DFT results

ordered InSe0.5S0.5 (P3m1, no. 156) by HSE06@PBE → calculated smallest direct gap 1.085 eV
ordered AuGa0.5Al0.5S2 (I-4, no. 82), at a pressure of 4.5 GPa by GLLB-SC → calculated smallest direct gap 1.421 eV
ordered In0.5Ga0.5N (P3m1, no. 156), uniaxial strain ∥ [0001]: -1.2% by HSE06@PBE → calculated smallest direct gap 1.422 eV [expt.: In0.5Ga0.5N (alloy, wurtzite, P63mc): band gap 1.75 eV (film, 295 K, optical absorption)]
K3BaSe2Br (P4/mmm, no. 123) by GW (G₀W₀@PBE) → calculated smallest direct gap 2.122 eV
BiNbBr8 (C2/m, no. 12), biaxial ε_∥ = +1.5%, (001) plane by HSE06@PBE → calculated smallest direct gap 1.392 eV
ScAl2N3 (P63mc), +2.25% shear strain between [1-100] and [11-20] by HSEsol → calculated smallest direct gap 4.496 eV
MgGeN2 (P3m1) by HSEsol → calculated smallest direct gap 1.226 eV [expt.: MgGeN2 (Pna21): band gap 4.28 eV (film, optical transmittance)]
Sr2SnTiO6 (P4/mmm, no. 123), at the lattice parameters of Sr2SnZrO6 by hybrid DFT (HSE06) → calculated smallest direct gap 3.312 eV
antiperovskite Na3OI, biaxial ε_∥ = -2.4%, (001) plane by GW (G₀W₀@PBE) → calculated smallest direct gap 3.352 eV
AlB3N4 (Pmm2, no. 25), at a pressure of 4.5 GPa by PBEsol+D3(BJ) → calculated smallest direct gap 2.498 eV
Rb2S3 (Cmc21) by DFT-PBE → calculated smallest direct gap 1.335 eV
ordered Hg0.2Zn0.8S (R3m, no. 160), sheared by +2.4% between the [0001] and [11-20] axes by DFT-PBEsol → calculated smallest direct gap 0.851 eV
scandium orthoaluminate (ScAlO3) (R32, no. 155) by PBE0 → calculated smallest direct gap 7.096 eV
Ba3In2O3S3 (Imm2, no. 44) by PBEsol0 → calculated smallest direct gap 2.559 eV
ordered CdSn0.5Ge0.5O3 (R3, no. 146), at the lattice parameters of Cu2SnGeO6 by r²SCAN0 → calculated smallest direct gap 4.710 eV
ordered PbZr0.5Ti0.5O3 (R3m, no. 160), biaxial ε_∥ = -0.5%, (0001) plane by DFT (r2SCAN) → calculated smallest direct gap 3.189 eV